Task: estimate the DD-r²SCANH with spin-orbit coupling result for lead aluminum niobium oxide (Pb2AlNbO6) (space group No. 225).
Answer: lowest direct band-to-band transition energy minus band gap in DD-r2SCANH 0.00 eV

Task: estimate the HSE result for Tl4AgNb3O14 (space group R-3m).
Answer: calculated bandgap 1.23 eV

Q: What does DFT-LDA give for Ba3Nb8HO13 (space group No. 65) (compare: mixture)?
A: The DFT-LDA atomic volume is 12.80 Å3/atom and the E_form calculated within the LDA is -2.730 eV per atom.

Q: What does HSE give for Ba2HfSe4 (space group P42/ncm)?
A: The calculated direct band gap is 1.38 eV and the bandgap calculated with spin–orbit coupling (SOC) is 1.29 eV.

Q: What does r²SCAN give for titanium nitride (Ti3N) (space group No. 167)?
A: The enthalpy of formation is -1.07 eV per atom.

Task: estimate the r²SCAN result for the (01-12) surface of Y2OsIr3 (space group R-3m).
Answer: E_surf 2.14 J/m²

Task: estimate the r²SCAN+rVV10 result for magnesium zinc niobium telluride (Mg12Zn3NbTe16) (space group No. 121) (remark: the magnetic order is undecided).
Answer: maximum local magnetic moment 1.91 μB, magnetisation μ0M 0.03 T and energy of the lowest non-ferromagnetic order relative to the ferromagnetic state 0.0 meV per magnetic atom

Task: estimate the r²SCAN result for the (1 0 1) surface plane of rubidium strontium chloride (RbSrCl3) (space group No. 62).
Answer: E_surf 0.25 J/m²

Q: What does a hybrid's calculation of manganese's light (HSE06 ΔSCF on r²SCAN+U's structure, scaled to measurement) give for lithium zinc fluoride (Li2ZnF4) (space group No. 65)?
A: The Mn²⁺ emission energy is 1.82 eV.

Task: estimate the r²SCAN+D4 result for BiSbO3 (space group Pnma) (remark: with spin-orbit coupling).
Answer: formation energy ΔEcp relative to the most competing phases 62 meV atom⁻¹

Q: What does r²SCAN give for the (20-1) surface of Ta3GaGe5 (space group C2)?
A: The E_surf is 1.66 J/m².

Q: What does r²SCAN give for Na4LiCu5O6F2 (space group P21/m)?
A: The atomic volume is 11.3 Å3/atom.